DFT results

PBEsol predicts that InGaP2 (space group R3m) has a volume of 22.7 Å³ per atom. PET-OMAD-S+D3(BJ) (machine-learned potential) gives HgZn4SSe4 (space group I-4m2) a volume of 22.1 Å³ per atom. PET-OMat-S (machine-learned potential) predicts that WAu4 (space group No. 166) has a formation energy of 0.16 eV per atom. PET-MAD-S 1.6 (machine-learned potential) gives Rb2GaAlO4 (space group I-4) a lowest optical phonon at the zone centre (negative if imaginary) of 58.11 cm⁻¹. PBEsol predicts that ordered Sn0.5Ge0.5 (space group No. 216) has a mean lattice thermal conductivity at 300 K of 32.37 W/(m K) and a mean lattice thermal conductivity at 300 K with a single isotope of each element of 34.99 W/(m K). r2SCAN predicts that AgGaGeSe4 (space group No. 82) (+2.4% uniaxial strain along [100]) has a static dielectric constant of 10.2. HSE06 gives β-NaFeO2-type MgSiN2 a computed band gap of 5.53 eV. In experiments on it, the band gap is 5.6 eV (wurtzite-type superstructure, orthorhombic, powder, X-ray absorption and emission spectroscopy). r2SCAN predicts that CdBi2Te2Se2 (space group No. 5) has a hole mass (harmonic mean over directions) of 0.477 m_e. PET-OMAD-S (machine-learned potential) predicts that HgZn4SeTe4 (space group Cm) (+0.75% biaxial strain in the (001) plane) has an energy relative to the unstrained cell of 0.621 meV/atom and a mean in-plane stress, positive in tension of 0.454 GPa. BEEF-vdW predicts that LaAuSe2 (space group Pnnm) (on the lattice of LaAuS2) has a computed smallest direct gap of 1.689 eV. r2SCAN predicts that Ti2PtPd (space group No. 123) has a density of states within about 0.2 eV of the Fermi level of 1.083 states/eV per atom, a mean Fermi velocity of 3.831 10⁵ m/s, a Drude plasma energy (mean over directions) of 5.835 eV, a Drude plasma energy (in the basal plane) of 5.480 eV, a Drude plasma energy (along c) of 6.488 eV and a resistivity times mean free path, ρλ (mean over directions) of 6.731 10⁻¹⁶ Ω m². MACE-MPA-0 (machine-learned potential) gives TiRhCu (space group No. 15) a volume of 14.1 Å³ per atom.